DFT results

When Bi1 Cu2 La1 O2 Te2 [No. 99] is calculated with PBEsol (remark: doubtful: the gap is so narrow that the bands may be crossed or inverted), the theoretical band gap is 0.07 eV.

We ran HSE06 on BaAg2SiTeS2Se [Cm] and found that its theoretical band gap is 1.66 eV.

We ran HSE06 on MgZnTe2 [P-4m2] and found that its theoretical band gap is 2.56 eV.

We ran HSE06 on O3 W1 [No. 57] (uniaxial [100] strain of +1.5%) and found that its theoretical band gap is 2.56 eV. As measured, unstrained O3 W1 (P21/c) has a band gap of 2.75 eV.

When K2BaSnI6 [R3] is calculated with AM05, the theoretical band gap is 2.88 eV.

When anti-B-sesquioxide-type Mg3N2 [C2/m] is calculated with PBEsol, the theoretical band gap is 1.49 eV. In the lab, Mg3N2 (anti-bixbyite, Ia-3) shows a band gap of 2.8 eV.

When Br1 Ca1 I3 K2 [No. 8] is calculated with PBEsol, the theoretical band gap is 3.54 eV.

We ran HISS on Ca1 Co2 Ge1 Si1 [No. 107] and found that its theoretical band gap is 0.00 eV.

We ran HSE06 on AlTaGe [P4/nmm] and found that its theoretical band gap is 0.00 eV.

We ran r2SCANh on Ag1 Ge1 P1 [No. 160] (with the lattice vectors of AgSiP) and found that its theoretical band gap is 1.11 eV.

When Au1 Cs1 K1 P1 [No. 11] is calculated with AK13, the theoretical band gap is 1.65 eV.

We ran mBEEF on FrTl2NbSe2S2 [Fmm2] and found that its theoretical band gap is 2.37 eV.

When Mg1 Ni1 O2 [No. 141] is calculated with HSE06 (remark: not the ground state), the theoretical band gap is 3.49 eV.

When As1 Ca1 N4 P1 [No. 9] is calculated with r2SCAN50+SOC, the theoretical band gap is 7.57 eV.

When m-LaNbO4 ((010) in-plane biaxial strain of +1%) is calculated with HSE06, the theoretical band gap is 5.33 eV. In experiments on LaNbO4 (C2/c), the optical gap is 4.35 eV (from a fit that allows for excitons, at an unstated temperature, by diffuse reflectance, on a powder).

When Ag2 Cl6 Na1 Sc1 [No. 148] is calculated with PBEsol, the theoretical band gap is 2.79 eV.

When MnNi5 [Cmmm] is calculated with AM05, the theoretical band gap is 0.00 eV.

When Cu4 K1 S3 [No. 123] is calculated with HSE06, the theoretical band gap is 0.00 eV. Experimentally, it has a band gap of 0 eV (metallic, no gap).

We ran mBJ on In1 N4 Sc2 Y1 [No. 123] ((001) in-plane biaxial strain of +2%) and found that its theoretical band gap is 1.18 eV.

We ran r²SCAN on C1 Sc3 [No. 193] and found that its theoretical band gap is 0.00 eV.

We ran HSE06 on N3 P3 Rb2 [No. 69] and found that its theoretical band gap is 0.87 eV.

When Al1 Ga1 Te3 [No. 9] is calculated with LDA, the theoretical band gap is 0.34 eV.

When K1 Nb1 O3 [No. 148] is calculated with DD-r2SCANH, the theoretical band gap is 6.83 eV.

When Mn1 Na1 O2 [No. 13] is calculated with HSE06, the theoretical band gap is 3.53 eV.

We ran LDA on Cd1 Mn2 O4 Zn1 [No. 121] (remark: not the ground state) and found that its theoretical band gap is 0.00 eV.

We ran HSE06 on Br3 Ca1 K1 [No. 63] and found that its theoretical band gap is 5.62 eV.

When Ag3AsSe4 [P-43m] is calculated with TPSS, the theoretical band gap is 0.00 eV.

When Ga5 In3 P8 [No. 156] is calculated with N12-SX, the theoretical band gap is 1.62 eV.

We ran RS-DDH on Ba1 La2 O6 Sn1 [No. 146] (uniaxial [0001] strain of -1.5%) and found that its theoretical band gap is 5.48 eV.

We ran GW (G0W0 from HSE06) on Br6 Cs2 Hg1 Sn1 [No. 148] (under biaxial strain of +3.6% in the (0001) plane, other dimensions fixed) and found that its theoretical band gap is 1.45 eV.

When MnPb4 [Im-3m] is calculated with PBEsol, the theoretical band gap is 0.00 eV.

We ran SG4 on Al2 Ca1 F2 O8 Si2 Sr1 [No. 5] ((010) in-plane biaxial strain of -2.25%) and found that its theoretical band gap is 5.40 eV.